Simulation summary

Ga2Se2Te (R-3m)
functional: rev-vdW-DF2
density ρ: 5.931 g cm⁻³
nearest-neighbor distance averaged over all atoms: 2.616 Å
a: 3.804 Å
c-axis lattice parameter: 28.48 Å
mean distance d_avg of the 6 nearest atoms from the Ga site: 2.756 Å

Sn2CO2 (I-4m2)
functional: DFT-LDA
remark: doubtful: it includes the strain energy of another functional's geometry
E_f: -0.60 eV atom⁻¹

Sn4Ge3C (P-43m), +2.4% uniaxial strain along [111]
functional: DFT (PBE)
mean atomic volume: 26.6 Å³ per atom

Si2GeC (Cm), uniaxial [010] strain of -1%
functional: DFT (PBE)
density of states within about 0.2 eV of the Fermi energy: 0.139 states/eV per atom

CdZnS2 (P3m1), -2.4% biaxial strain in the (0001) plane
functional: AM05
mean atomic volume: 21.4 Å³ per atom

GeBi4Te7 (P-3m1), +3% isotropic strain within the (0001) plane
functional: rev-vdW-DF2
remark: doubtful: the gap is so narrow that the bands may be inverted
reciprocal of the direction-averaged inverse hole effective mass: 0.080 m_e

MoMnH (P3m1)
functional: PET-OMat-S (machine-learned potential)
bulk modulus: 197 GPa

RhIr (P4/mmm)
functional: RPBE
density of states within about 0.4 eV of the Fermi energy: 1.254 states/eV per atom
ΔE vs. Pmmm order: 0.446 meV atom⁻¹

ordered Hf0.25Zr0.75O2 (I-42m)
functional: DFT (PBEsol)
electron effective mass: 0.78 m_e

MnCd2Zn5O8 (P3m1)
functional: DFT (PBEsol)
density of states within about 0.4 eV of the Fermi energy: 0.063 states/eV per atom
spin polarisation near the Fermi level: 65.51 %
largest on-site spin moment: 3.754 μB

PbHfO3 (lead hafnate) (I4/m)
functional: MACE-MPA-0 (machine-learned potential)
mean atomic volume: 17.7 Å³ per atom
lab value: PbHfO3 (Pbam): volume = 14.10 Å³/atom (100 K, diffraction)

Sn3TiO8 (I-42m)
functional: DFT (PBEsol)
density ρ: 6.693 g cm⁻³
nearest-neighbor distance averaged over all atoms: 1.967 Å
a: 4.978 Å
c-axis lattice parameter: 10.65 Å
average first-shell bond length around the Sn site: 2.114 Å

ordered YSc0.5Ga0.5N2 (I4/mmm)
functional: DFT (PBE)
density ρ: 5.530 g cm⁻³
nearest-neighbor distance averaged over all atoms: 2.320 Å
a: 4.708 Å
c-axis lattice parameter: 9.441 Å
mean distance d_avg of the 6 nearest atoms from the Ga site: 2.389 Å

PbAg2 (Fm-3m)
functional: DFT (PBE)
computed band gap: 0.00 eV

SnHfS4 (Imma), -2.25% isotropic strain within the (010) plane
functional: MACE-MPA-0 (machine-learned potential)
total energy per atom referenced to zero strain: 7.101 meV atom⁻¹
half-trace of the in-plane stress tensor (compression negative): -2.162 GPa

Sn3CGe2 (P3m1)
functional: DFT (PBE)
remark: without LO-TO splitting
highest phonon wavenumber at q = 0 (without LO–TO splitting): 506 cm-1

ZnCdGeO4 (Pmma)
functional: DFT (PBEsol)
electron effective mass: 0.15 m_e

PbMgCa2Ge2 (I-4)
functional: DFT (PBE)
E_f: -0.29 eV atom⁻¹

ordered Mo0.5W0.5STe (P-6m2), +1.5% isotropic strain within the (0001) plane
functional: PBE+D3(BJ)
mean atomic volume: 21.0 Å³ per atom

cubic perovskite CsCdF3 (Pm-3m), +2.4% shear strain between [001] and [110]
functional: DFT (PBE)
nearest-neighbor distance averaged over all atoms: 2.463 Å
shortest bond length from F to its first coordination sphere: 2.279 Å
longest F–neighbour distance in the first coordination sphere: 2.280 Å

4H-ZnS (P63mc), +0.8% biaxial strain in the (0001) plane
functional: DFT (PBE)
total energy per atom referenced to zero strain: 1.089 meV atom⁻¹
half-trace of the in-plane stress tensor (compression negative): 1.082 GPa

SnS (tin monosulfide), nanosheet
functional: GLLB-SC
reciprocal of the direction-averaged inverse hole effective mass: 0.192 m_e

NiTi2S2Se2 (Cm)
functional: GFN1-xTB (tight binding)
remark: doubtful: it relaxed to a cell whose proportions differ from the given one's by over 8%; without LO-TO splitting
highest phonon wavenumber at q = 0 (without LO–TO splitting): 288 cm-1

PbLi2PAs (P4mm)
functional: DFT (PBEsol)
E_f: -0.09 eV atom⁻¹

ScTeCl, nanosheet
functional: DFT-LDA
computed band gap: 1.95 eV

ScAuTe2 (R3m)
functional: PET-OMat-S (machine-learned potential)
mean atomic volume: 34.1 Å³ per atom

MoP (molybdenum phosphide) (P63/mmc)
functional: optB88-vdW
remark: doubtful: it relaxed to a cell whose proportions differ from the given one's by over 8%
density of states within about 0.2 eV of the Fermi energy: 0.798 states/eV per atom
Fermi-surface average of vF: 4.172 10⁵ m/s

KLiTa2O6 (R3)
functional: DFT (PBE)
computed smallest direct gap: 2.709 eV

Ga2NP (R3m)
functional: MACE-MPA-0 (machine-learned potential)
mean atomic volume: 16.2 Å³ per atom

TiZr2SSe5 (Cm)
functional: r2SCAN+D3(BJ)
mean atomic volume: 23.9 Å³ per atom

Hg2BaAs2 (I4/mmm)
functional: PET-OMAD-S (machine-learned potential)
softest optical mode frequency at q = 0 (negative if unstable): 46.59 cm-1

ordered Sc0.5Al0.5N (R3m), -0.75% isotropic strain within the (10-10) plane
functional: DFT (PBEsol)
a: 3.258 Å
c-axis lattice parameter: 16.06 Å
density ρ: 3.396 g cm⁻³
nearest-neighbor distance averaged over all atoms: 1.940 Å
shortest bond length from N to its first coordination sphere: 1.887 Å
longest N–neighbour distance in the first coordination sphere: 2.111 Å